Computed values

With WC, we obtain for SrAgTeBr (P4/nmm) a mean electron effective mass of 0.17 m_e.
Calculations on orthorhombic ZnSiN2 (Pna21) (+1.5% shear strain between [001] and [100]) with r²SCAN yield a mean electron effective mass of 0.34 m_e.
Calculations on the tin mercury sulfide SnHg$_3$S$_4$ (P$\bar{4}$3m, no. 215) with PBEsol (remark: doubtful: the gap is so narrow that the bands may be inverted) yield a mean electron effective mass of 0.28 m_e.
Calculations on the beryllium mercury zinc telluride BeHg$_2$ZnTe$_4$ (P$\bar{4}$m2, no. 115) with LDA (remark: doubtful: the gap is so narrow that the bands may be inverted) yield a mean electron effective mass of 0.03 m_e.
With r²SCAN, we obtain for SnLi$_2$GeS$_4$ (Cm, no. 8) a mean electron effective mass of 0.50 m_e.
Calculations on C$_3$H$_{12}$AlN (R3m, no. 160) (at 3 GPa) with SCAN+rVV10 (remark: doubtful) yield a mean electron effective mass of 1.77 m_e.
Calculations on HgPb$_2$S$_2$Te (Cm, no. 8) with r²SCAN yield a mean electron effective mass of 0.28 m_e.
Calculations on the scandium tungsten nitride ScWN$_3$ (R3c, no. 161) with LDA yield a mean electron effective mass of 0.58 m_e.
With PBEsol+D3, we obtain for the cesium rubidium gold antimonide CsRb$_2$Au$_3$Sb$_2$ (R$\bar{3}$m, no. 166) a mean electron effective mass of 0.17 m_e.
With HSE06, we obtain for HgZnCuBTe$_4$ (I$\bar{4}$, no. 82) a mean electron effective mass of 0.12 m_e.
Calculations on Al2Ga3N3As2 (C2) (+3% biaxial strain in the (001) plane, other dimensions held) with HSE06 yield a mean electron effective mass of 0.13 m_e.
With rev-vdW-DF2, we obtain for In$_2$Se$_3$S$_2$ (Cm, no. 8) a mean electron effective mass of 0.19 m_e.
Calculations on Cr$_2$SrKRbO$_8$ (R3m, no. 160) ((0001)-plane biaxial strain: +4.5%, cell clamped out of plane) with r2SCAN+rVV10 yield a mean electron effective mass of 3.07 m_e.
With LDA, we obtain for the lead tin titanium oxide Pb$_3$SnTi$_2$O$_9$ (Pm, no. 6) (remark: doubtful) a mean electron effective mass of 2.48 m_e.
Calculations on Ba2PbTe3 (P-3m1) (+2% biaxial strain in the (0001) plane, other dimensions held) with HSE06 yield a mean electron effective mass of 0.28 m_e.
Calculations on MgZnO2 (I-42d) (+1.5% biaxial strain in the (001) plane) with LDA yield a mean electron effective mass of 0.27 m_e.
Calculations on BaHSI (P63mc) with PBEsol+D3(BJ) (remark: doubtful) yield a mean electron effective mass of 0.75 m_e.
With optB88-vdW, we obtain for In2Si2O7 (P21/m) a mean electron effective mass of 0.33 m_e.
With PBEsol, we obtain for BiScNa$_2$Se$_2$S$_2$ (P2/m, no. 10) (+0.5% (001) biaxial strain) (remark: doubtful) a mean electron effective mass of 0.73 m_e.
With PBEsol+D3(BJ), we obtain for carbonyl sulfide (R3m, no. 160) (remark: doubtful) a mean electron effective mass of 2.31 m_e.
With rev-vdW-DF2, we obtain for Mo$_3$S$_4$Se$_2$ (Cm, no. 8) (at 2 GPa) (remark: doubtful) a mean electron effective mass of 0.59 m_e.
With MGGAC, we obtain for beta-lead(II) oxide (+2.4% (100) biaxial strain) a mean electron effective mass of 0.34 m_e.
Calculations on C$_6$H$_4$Br$_2$O$_2$S (Pc, no. 7) ((001)-plane biaxial strain: +2%, cell clamped out of plane) with HSE06+D3(BJ) yield a mean electron effective mass of 0.96 m_e.
Calculations on p-chloranil (C$_6$Cl$_4$O$_2$) (+0.75% (001) biaxial strain) with GAM (remark: doubtful) yield a mean electron effective mass of 5.21 m_e.
With PBEsol+D3(BJ), we obtain for SiClF3 (Cmc21) (at 3 GPa) a mean electron effective mass of 0.53 m_e.
With r²SCAN, we obtain for AuYO2 (C2/m) (on the lattice of AuBiO2) a mean electron effective mass of 0.46 m_e.
Calculations on AuBaSeF (P4/nmm, no. 129) with r²SCAN yield a mean electron effective mass of 0.31 m_e.
With MVS, we obtain for GaLuB$_2$O$_6$ (R$\bar{3}$, no. 148) a mean electron effective mass of 0.56 m_e.
Calculations on InGaP2 (P3m1) with PBEsol yield a mean electron effective mass of 0.09 m_e. As measured, InGaP2 (alloy, F-43m) has an electron mass of 0.092 m_e (film, optically detected cyclotron resonance).
With rMS-RPBEl, we obtain for KLi$_2$ICl$_2$ (I$\bar{4}$2m, no. 121) (in the Li$_2$TlICl$_2$ lattice) a mean electron effective mass of 0.46 m_e.
Calculations on the copper tin molybdenum sulfide Cu$_6$SnMoS$_8$ (F$\bar{4}$3m, no. 216) (at 8 GPa) with PBEsol yield a mean electron effective mass of 0.19 m_e.
With rev-vdW-DF2, we obtain for Mg2Ge3ZnO6 (Pm) a mean electron effective mass of 0.59 m_e.